Simulation summary

compound & symmetry & method & remark & result & lab value \\
\hline
AlB2-type MgB2 & P6/mmm & rVV10 & without LO-TO splitting & highest-frequency Γ mode without LO–TO splitting 684 cm^-1 & - \\
rhombohedral manganese bismuth telluride & R-3m, #166 & DFT-HSE06 & - & m$_{spin}$(Mn) 4.59 Bohr magnetons & ordered moment 4.04 μB (for Mn, 10 K, neutron powder diffraction) \\